Simulation summary

When Be4FeSn (#216) is calculated with PET-OMat-S (machine-learned potential), the G_Hill is 98.54 GPa, the Young's modulus (Voigt–Reuss–Hill average) is 242.2 GPa, the C11 is 298.9 GPa, the C12 is 74.08 GPa, the C44 is 90.25 GPa and the isotropic Poisson ratio (VRH) is 0.229.
When Ti2N2S (Cmc21) (-2% uniaxial strain along [001]) is calculated with r2SCAN meta-GGA, the unit-cell parameter a is 11.44 angstrom, the b-axis lattice constant is 5.975 angstrom, the c-axis lattice parameter is 5.225 angstrom, the ρ is 2.898 g/cm³, the mean nearest-neighbor separation is 1.973 angstrom and the minimum distance from Ti to its nearest neighbors is 1.894 angstrom.
We ran DFT (PBEsol) on MnCo2Ni (#123) (remark: not the ground state; doubtful) and found that its ρ is 9.553 g/cm³, its mean nearest-neighbor separation is 2.398 angstrom, its unit-cell parameter a is 2.420 angstrom, its c-axis lattice parameter is 6.872 angstrom and its avg. NN distance at the Co site (12 neighbors) is 2.423 angstrom.
When Ba2Cd2Sb2O (#139) is calculated with r2SCAN meta-GGA, the volume is 29.1 Å³ per atom.
We ran r2SCAN meta-GGA on ScBiSe3 (P-1) and found that its ρ is 5.778 g/cm³, its mean nearest-neighbor separation is 2.713 angstrom, its unit-cell parameter a is 8.022 angstrom, its b-axis lattice constant is 8.140 angstrom, its c-axis lattice parameter is 10.79 angstrom and its average distance from the Se site to the atoms in its nearest-neighbour shell is 2.856 angstrom.
We ran HSE06 hybrid DFT on La2Si2O7 (#12) and found that its calculated min. direct gap is 6.234 eV.
We ran HSE06+D3 on ordered GaTe0.5S0.5 (#164) and found that its calculated bandgap energy is 0.73 eV.
We ran r2SCAN meta-GGA on Cu3AuLi6 (#5) and found that its ρ is 5.213 g/cm³, its mean nearest-neighbor separation is 2.587 angstrom, its unit-cell parameter a is 4.728 angstrom, its b-axis lattice constant is 13.30 angstrom, its c-axis lattice parameter is 4.736 angstrom and its angle between the a and c axes of the conventional cell is 113.3 deg.
When RbMgAuTe2 (#119) is calculated with DFT (PBEsol), the formation energy is -0.72 eV/atom.
We ran vdW-DF2 on ilmenite NiTiO3 (R-3) (-1% uniaxial strain along [0001]) and found that its magnetic moment is 0.40 μB/atom. In the lab, unstrained NiTiO3 (R-3) shows a saturation moment per atom of 0.446 μB (in a saturating field, 1.5 K, pulsed-field magnetisation).
We ran PBEsol+DMFT on MnFeGe (#59) (under 6 GPa) and found that its calculated bandgap energy is 0.00 eV.
We ran HSE06 hybrid DFT on Sc3Hf2TaCo6 (#65) and found that its DOS within ~0.4 eV of EF is 0.334 states/eV per atom, its DOS spin polarization near EF is 53.64 % and its max. atomic spin moment ms is 1.600 μ_B.
When ordered AlSb0.5P0.5 (#122) (under 1 GPa) is calculated with r2SCAN meta-GGA, the median of the energy distribution of optical transitions is 4.527 eV.
We ran LAK on NbW2B6 (R-3m) (remark: doubtful: it includes the strain energy of another functional's geometry) and found that its formation energy is -0.26 eV/atom.
When Ni2CuGa (#123) is calculated with r2SCAN meta-GGA, the DOS within ~0.2 eV of EF is 0.291 states/eV per atom, the G_Hill is 80.48 GPa, the Young's modulus (Voigt–Reuss–Hill average) is 211.3 GPa, the C11 is 273.0 GPa, the C12 is 122.7 GPa and the C13 is 167.4 GPa.
We ran HSE06 hybrid DFT on CaV2O6 (C2/m) (-1% uniaxial strain along [010]) and found that its volume is 15.1 Å³ per atom.